compound, space group, case, measured, method, result
orthorhombic CsHfF5 (cesium hafnium fluoride), Amm2, -, -, PBE0, calculated band gap 9.47 eV
monoclinic AlTaO4 (aluminum tantalum oxide), P2_1/c, -, AlTaO4 (C2/m): volume 11.73 Å³/atom (diffraction), DFT (r2SCAN), volume 10.3 Å³ per atom
rhombohedral KMnWF6 (potassium manganese tungsten fluoride), R3, -, -, r2SCAN+U, largest atomic moment 4.26 μB; magnetisation 0.16 T; lead of parallel spins over the best other order -6 meV per magnetic atom
rhombohedral Zn3MnO4 (zinc manganese oxide), R3m, -, -, r2SCAN+U+rVV10, density 5.44 g/cm³; energy above competing phases 23 meV/atom
Cs2Bi2ThSe6, P-31m, -, -, r2SCAN+rVV10, formation energy -1.23 eV per atom
tetragonal Au-In-Sn compound Au4In3Sn5, P-4m2, -, -, DFT (r2SCAN), magnetic moment 0.00 μB per atom
Ni2CuIn4Ga, R-3m, no spin, -, DFT (r2SCAN), calculated band gap 0.00 eV
B1 LiF, -, -, "linear thermal expansion coefficient 33.2 10⁻⁶/K (cubic, 298 K), Grüneisen parameter 1.66", "r2SCAN+rVV10, quasi-harmonic to first order", mean linear thermal expansion at 300 K by r2SCAN 32.1 10⁻⁶/K; mean Grüneisen parameter at 300 K by r2SCAN 1.70; thermal pressure coefficient at 300 K by r2SCAN 7.04 MPa/K
monoclinic TaWSe4 (tantalum tungsten selenide), Pm, -, -, r2SCAN+rVV10, volume 21.3 Å³ per atom
orthorhombic Ca-Pd-Pb compound Ca6PdPb, Immm, -, -, DFT (r2SCAN), calculated band gap 0.00 eV
tetragonal NaAlF4 (sodium aluminum fluoride), P4/mbm, -, NaAlF4 (Cmcm): volume 11.84 Å³/atom (diffraction), DFT (r2SCAN), volume 12.2 Å³ per atom
triclinic V2Mo2O11 (vanadium molybdenum oxide), P-1, -, -, r2SCAN+rVV10, volume 13.2 Å³ per atom
MnSe, P-43m, -, MnSe (F-43m): band gap 3.4 eV (film), r2SCAN+rVV10, calculated least direct gap 1.96 eV
triclinic Ga2SrSiSe6, P1, -, -, DFT-PBE, density 4.38 g/cm³; energy above competing phases 43 meV/atom; cohesive energy 3.55 eV/atom
cubic MgZr3H8 (magnesium zirconium hydride), Pm-3m, -, -, DFT (r2SCAN), density of H s states at the Fermi level 0.002 per eV per atom of any kind
tetragonal Li2AsF5, P4_2, -, -, DFT-PBE, magnetic moment 0.00 μB per atom
cubic TiIrP (titanium iridium phosphide), F-43m, -, -, HSE06 with spin-orbit coupling, excess of the least direct gap over the band gap by HSE06 with spin-orbit coupling 0.31 eV; narrowing of HSE06's band gap by spin-orbit coupling 0.13 eV
rhombohedral TlTe (thallium telluride), R3m, -, -, r2SCAN+rVV10, calculated excess of a free layer's least direct gap over its band gap 0.08 eV; depth of a free layer's highest filled level below the vacuum's 5.65 eV; step in the vacuum level across a free layer 0.00 eV; calculated excess of a free layer's band gap over the crystal's 0.96 eV; net moment of a free layer 0 μB per nm²
YPtSb, F-43m, -, band gap 0.16 eV (high-temperature resistivity), DFT-PBE, calculated band gap 0.09 eV
tetragonal Cs-Mg-Bi compound CsMgBi, P4/nmm, -, -, DFT (r2SCAN), formation energy -0.63 eV per atom
tetragonal NaGdF4 (sodium gadolinium fluoride), I4_1/amd, -, -, DFT-PBE, volume 14.2 Å³ per atom
tetragonal RbNaNi2F6 (rubidium sodium nickel fluoride), P4/mmm, -, -, hybrid DFT (HSE06), calculated least direct gap 6.24 eV
triclinic Y2Pt3Si (yttrium platinum silicide), P-1, without spin polarization, -, DFT (r2SCAN), density 11.39 g/cm³; cohesive energy 6.26 eV/atom; states at Fermi level 0.424 per eV per atom
MgZrRuIn, F-43m, -, -, DFT (r2SCAN), volume 18.1 Å³ per atom